Simulation summary

| Crystal | Symmetry | Case | Method | Result | expt. |
|---|---|---|---|---|---|
| Mg4SSeTe2 | P3m1 | - | r2SCAN meta-GGA | density 3.342 g/cm³; mean distance to the nearest neighbour 2.597 Å; lattice constant a 4.346 Å; lattice constant c 14.08 Å; mean distance from the Mg site to its 4 nearest neighbours 2.660 Å | - |
| 2H-SiC | P63mc | started as wurtzite | GGA-PBEsol | density 3.226 g/cm³; mean distance to the nearest neighbour 1.882 Å; lattice constant a 3.074 Å; lattice constant c 5.045 Å; shortest distance from Si to another atom 1.882 Å | density 3.2 g/cm³ (2H wurtzite, single crystal, X-ray density, X-ray diffraction), a = 3.08 Å (2H, approximate value) |
| B₂Fe₃Pd | Fmm2 | - | GGA-PBEsol | density 8.585 g/cm³; mean distance to the nearest neighbour 2.180 Å; lattice constant a 4.334 Å; lattice constant b 7.249 Å; lattice constant c 7.278 Å; mean distance from the Pd site to its 15 nearest neighbours 2.540 Å | - |
| CSn | P3m1 | - | GGA-PBE | density 6.417 g/cm³; mean distance to the nearest neighbour 1.992 Å; lattice constant a 3.586 Å; lattice constant c 9.115 Å; mean distance from the Sn site to its first shell of neighbours 2.225 Å | - |
| In₃N₄Sc | Cm | - | r2SCAN meta-GGA | density 6.024 g/cm³; mean distance to the nearest neighbour 2.135 Å; lattice constant a 23.41 Å; lattice constant b 3.548 Å; lattice constant c 6.127 Å; β of the conventional cell 105.1 ° | - |
| Cd2Re2O7 | Fd-3m | - | GGA-PBEsol | density 8.774 g/cm³; mean distance to the nearest neighbour 2.006 Å; lattice constant a 10.24 Å; mean distance from the Re site to its 6 nearest neighbours 1.927 Å | density 8.82 g/cm³ (pyrochlore, single crystal, pycnometry), a = 10.219 Å (cubic pyrochlore, X-ray diffraction) |
| Ca3PH3 | Pm-3m | - | GGA-PBEsol | density 1.665 g/cm³; mean distance to the nearest neighbour 2.679 Å; lattice constant a 5.358 Å; mean distance from the H site to its 4 nearest neighbours 2.679 Å | - |
| A15 GaV₃ | Pm-3n | ferromagnetic (111) sheets with alternating magnetization | GGA-PBE | density 6.694 g/cm³; mean distance to the nearest neighbour 2.469 Å | GaV3 (Pm-3n): density 6.64 g/cm³ (x-ray lattice parameters) |
| H₆HgPb₂ | I4/mmm | - | GGA-PBEsol | density 9.542 g/cm³; mean distance to the nearest neighbour 2.095 Å; lattice constant a 4.208 Å; lattice constant c 12.21 Å; mean distance from the H site to its first shell of neighbours 2.332 Å | - |
| Cu₄NbTi | F-43m | (001)-plane biaxial strain: +2% | DFT-LDA | density 8.390 g/cm³; mean distance to the nearest neighbour 2.508 Å; shortest distance from Ti to its first shell of neighbours 2.755 Å; longest distance from Ti to its first shell of neighbours 2.940 Å; strain normal to the (001) plane -2.198 % | - |
| Cd8STe7 | Pmmm | - | GGA-PBEsol | density 7.214 g/cm³; mean distance to the nearest neighbour 2.900 Å; lattice constant a 4.155 Å; lattice constant b 8.501 Å; lattice constant c 11.89 Å; mean distance from the Cd site to its 6 nearest neighbours 2.974 Å | - |
| Mo₂Ru | P-3m1 | - | GGA-PBEsol | density 10.98 g/cm³; mean distance to the nearest neighbour 2.638 Å; lattice constant a 4.344 Å; lattice constant c 2.712 Å; mean distance from the Ru site to its 8 nearest neighbours 2.702 Å | - |
| MoO₆S | P4/n | - | GGA-PBEsol | density 3.772 g/cm³; mean distance to the nearest neighbour 1.587 Å; lattice constant a 4.774 Å; lattice constant c 8.654 Å; mean distance from the S site to its 5 nearest neighbours 1.579 Å | - |
| MoNTi | C2 | - | GGA-PBE | density 7.176 g/cm³; mean distance to the nearest neighbour 2.047 Å; lattice constant a 5.979 Å; lattice constant b 8.151 Å; lattice constant c 5.997 Å; β of the conventional cell 90.82 ° | - |
| Au₂LiNaSe₂ | P4mm | - | GGA-PBEsol | density 8.173 g/cm³; mean distance to the nearest neighbour 2.813 Å; lattice constant a 4.065 Å; lattice constant c 7.153 Å; mean distance from the Au site to its 12 nearest neighbours 2.909 Å | - |
| N₂TiW | P4/mmm | - | GGA-PBEsol | density 11.20 g/cm³; mean distance to the nearest neighbour 2.125 Å; lattice constant a 3.010 Å; lattice constant c 4.250 Å; mean distance from the W site to its 6 nearest neighbours 2.127 Å | - |